Computed values

With LDA, we obtain for CaMgS2 in R-3m a formation enthalpy of -2.0 eV per atom.

With r2SCAN+SOC, we obtain for cubic MgTiAuPt in F-43m a density of states within about 0.2 eV of the Fermi energy of 0.687 states/eV per atom and an average vF of 4.272 10⁵ m/s.

Calculations on monoclinic Li2HgSiS3Te in Cm with r2SCAN yield a mean atomic volume of 23 A^3/atom.

With PET-MAD-S 1.6+D3(BJ) (machine-learned potential), we obtain for monoclinic BaCdH2O2At2 in Cm (remark: without LO-TO splitting) an ω_max(Γ) of 3697 cm⁻¹.

Calculations on rhombohedral Y2VCu3 in R-3m with PBEsol yield a magnetic moment per atom of 0.5 Bohr magnetons per atom.

Calculations on BeCd2Se3 in P3m1 with PET-OMAD-S (machine-learned potential) yield an arithmetic mean of the Voigt and Reuss shear moduli of 19.08 GPa, a Young's modulus (Voigt–Reuss–Hill average) of 51.38 GPa, a C11 of 76.49 GPa, a C12 of 39.54 GPa, a C13 of 41.05 GPa and a C33 of 115.0 GPa.

Calculations on Cd3PBrI2 in Pm (+1.5% uniaxial strain along [010]) with optB86b-vdW yield a calculated VBM–CBM gap of 1.3 eV.

With LDA, we obtain for tetragonal BaAuSi3 in I4mm a mean atomic volume of 20 A^3/atom.

Calculations on monoclinic InAu2Sb in Pm ([010] axis strained uniaxially by +1.5%) with r2SCAN+SOC yield a calculated VBM–CBM gap of 0.0 eV.

With PBEsol, we obtain for NbB2 in P63/mmc a density of states within about 0.4 eV of the Fermi energy of 0.130 states/eV per atom.

Calculations on AlInO2Cl2 in Pmm2 with r2SCAN+D3(BJ) yield a formation enthalpy of -2.1 eV per atom.

Calculations on tetragonal Ra2SrHf2O7 in I4/mmm with r2SCAN yield a mean atomic volume of 16 A^3/atom.

Calculations on monoclinic Ge5C3 in Cm ((001) in-plane biaxial strain of +1%) with optB88-vdW yield a density of states within about 0.2 eV of the Fermi energy of 0.101 states/eV per atom.

Calculations on tetragonal germania in I4/m with r2SCAN+D3(BJ) (remark: doubtful: it includes the strain energy of another functional's geometry) yield a formation enthalpy of -1.8 eV per atom. In the lab, GeO2 (hexagonal, P3121) shows a formation enthalpy of -551 kJ/mol (298 K).

With HSE06, we obtain for γ-tellurium dioxide in P2_12_12_1 (shear strain of +1.5% between the [010] and [001] directions) a calculated VBM–CBM gap of 4.2 eV. Measurements on unstrained TeO2 (P41212) find a band gap of 3.58 eV (powder, 295 K, diffuse reflectance).

Calculations on Pb2SeTe in Pmm2 (+0.8% uniaxial strain along [010]) with HISS (remark: without LO-TO splitting) yield an ω_max(Γ) of 98 cm⁻¹.